First-principles data

a fit to the RPA's screening (on r2SCAN's bands) predicts that Ba2HfO4 (space group I4/mmm, #139) has a screening wavenumber of 1.40 Å⁻¹. r²SCAN predicts that the (10-11) surface of MoB (space group P-6m2) has a surface formation energy of 1.7 J m-2. r²SCAN gives an interstitial He atom (He_i) in TaMoC (space group C2/m, #12) a binding energy Eb of one inserted He atom of -4.45 eV, a ΔV_rel(He_i) of 5.7 Å^3 and a change in the cell's net magnetic moment due to a single helium interstitial of 0.00 μB. the study of a defect (r2SCAN, against HSE06's band edges) gives an interstitial Cu atom (Cu_i) in SrAl2O4 (strontium monoaluminate) (space group P21, #4) a mid-gap defect formation energy in the most favourable chemical-potential limit of 1.44 eV and a formation energy of interstitial Cu at mid-gap, referenced to elemental Cu of 1.44 eV. r²SCAN predicts that the (100) surface of Ni2O(PO4) (space group Pnma) has a work function φ of 7.5 eV. HSE gives kyawthuite (bismuth antimonate) a calculated minimum direct energy gap of 4.57 eV and a calculated SOC-corrected band gap of 4.14 eV. r²SCAN predicts that Pb16Ti15TcO48 (space group I4mm, #107) has a shear modulus of elasticity of 45 GPa and an elastic modulus (E) of 114 GPa. HSE predicts that BaSi7P10 (space group P1, #1) has a calculated band gap of 1.4 eV. r²SCAN predicts that W in dilute solid solution in GaTi8N4 (space group I4/m, #87) has a W solution energy E_sol of -0.15 eV, a W dissolution enthalpy under solute-saturated conditions of -0.12 eV and a misfit volume of W of -0.7 Å^3. r²SCAN predicts that the (110) surface plane of TiNiZn2 (space group F-43m, #216) has a H adsorption energy (r2SCAN) of -1.00 eV, an OH adsorption energy (r2SCAN) of -1.92 eV and a r2SCAN adsorption energy of H relative to that of OH of 0.92 eV. Experiment gives PdBi (P63/mmc) a volume of 22.04 Å³/atom (diffraction). r²SCAN gives PdBi (space group P63/mmc, #194) an atomic volume of 23 Å³/atom. r²SCAN gives the (11-20) surface plane of PrMg2Ni7Al2 (space group R-3m, #166) (NM calculation) a surface formation energy of 1.6 J m-2.